First-principles data

r2SCAN run on Zn₂SrSb₂ in P3̄m1, no. 164 finished: crystal density = 5.626 g/cm^3, average nearest-neighbour interatomic distance = 2.835 Å, lattice parameter a = 4.511 Å, lattice parameter c = 7.735 Å, average Sr-site bond length (6 nearest neighbors) = 3.347 Å; vs observed: a = 4.503, c = 7.721 Å (polycrystal)
PBEsol run on SnGaY in P6̄2m, no. 189 finished: N(E) within ~0.2 eV of EF = 0.399 states/eV per atom
PET-OMat-S (machine-learned potential) run on AlMoNbTi in F4̄3m, no. 216 (remark: without LO-TO splitting) finished: top zone-centre optical mode = 319 cm^-1
SevenNet-l3i5 (machine-learned potential) run on BiRuSr₂O₆ in P4/mmm, no. 123 (remark: without LO-TO splitting) finished: top zone-centre optical mode = 670 cm^-1
PBE run on Al₂LaB in P6₂22, no. 180, +2% uniaxial strain along [11-20], other dimensions held finished: N(E) within ~0.4 eV of EF = 0.492 states/eV per atom, strain-induced change in total energy = 3.087 meV atom⁻¹, axial stress under uniaxial loading (tensile positive) = 2.646 GPa
GFN1-xTB (tight binding) run on Al₆P₅As in P3m1, no. 156 finished: volume per atom = 21.5 A^3/atom
PBE run on Au₃Fe₃O₈ in R32, no. 155 (remark: doubtful) finished: volume per atom = 12.7 A^3/atom
LDA run on defect chalcopyrite zinc gallium selenide finished: CBM effective mass = 0.12 m₀
PBE run on Co₇Fe in Pmm2, no. 25 finished: lattice parameter a = 2.491 Å, unit-cell parameter b = 4.064 Å, lattice parameter c = 8.641 Å, crystal density = 8.891 g/cm^3, average nearest-neighbour interatomic distance = 2.481 Å
PBEsol run on RuAsP in Pmn2₁, no. 31 finished: formation energy = -0.55 eV atom⁻¹
vdW-DF-cx run on SrBaHf2O6 in Cmmm, on the lattice of SrBaTi2O6 finished: calculated Eg = 3.76 eV
HSE06@PBE run on Ca₂Mg₄PBi₃ in Cm, no. 8 finished: calculated Eg = 1.07 eV